PBE0 predicts that Cd₂O₈Zr₃ (C2/m) has a lowest zone-centre optic mode frequency (negative when imaginary) of 90.79 cm^-1.
DFT (PBEsol) predicts that lanthanum oxide (La₂O₃) (R3̄c) has a lowest zone-centre optic mode frequency (negative when imaginary) of 113.2 cm^-1, a direction-averaged lattice contribution to the thermal conductivity at 300 K of 5.408 W/(m·K), a 300 K lattice thermal conductivity (LTC) transverse to the c axis of 5.859 W/(m·K), a lattice thermal conductivity κ_L along c at 300 K of 4.506 W/(m·K) and an average κ_L at 300 K (isotopically pure) of 5.408 W/(m·K).
rVV10 gives ordered Hf₀.₅Zr₀.₅SeTe (Cm) ((100) biaxial strain, ε_∥ = +3%, ε_⊥ = 0) a lowest zone-centre optic mode frequency (negative when imaginary) of 50.85 cm^-1.
PET-MAD-S 1.6 (machine-learned potential) predicts that BiKMg (P4/nmm) (at 4 gigapascals) has a lowest zone-centre optic mode frequency (negative when imaginary) of 62.49 cm^-1, a direction-averaged lattice contribution to the thermal conductivity at 300 K of 6.528 W/(m·K), a 300 K lattice thermal conductivity (LTC) transverse to the c axis of 8.140 W/(m·K), a lattice thermal conductivity κ_L along c at 300 K of 3.304 W/(m·K) and an average κ_L at 300 K (isotopically pure) of 6.654 W/(m·K). In the lab, BiKMg (P4/nmm) at ambient pressure shows a thermal conductivity of 3.4 W/(m K) (single crystal, in the basal plane, 300 K, steady-state heater and sink) and a thermal conductivity of 0.929 W/(m K) (single crystal, along c, 300 K, steady-state heater and sink).
DFT (PBEsol) gives niobium digermanide (NbGe₂) (I4/mmm) a lowest zone-centre optic mode frequency (negative when imaginary) of 163.4 cm^-1.
DFT (PBEsol) gives PdTa (P4/nmm) ((001) biaxial strain, ε_∥ = +3%, ε_⊥ = 0) a lowest zone-centre optic mode frequency (negative when imaginary) of 119.8 cm^-1.
r²SCAN+D3(BJ) predicts that Ga₃Se₂Te (Cm) (biaxially strained by +0.5% in the (001) plane) has a lowest zone-centre optic mode frequency (negative when imaginary) of 50.52 cm^-1.
DFT (PBEsol) predicts that ordered Mg₀.₂₅Cd₀.₇₅S₀.₅Se₀.₅ (R3m) (biaxially strained by -1% in the (0001) plane) has a lowest zone-centre optic mode frequency (negative when imaginary) of 40.26 cm^-1.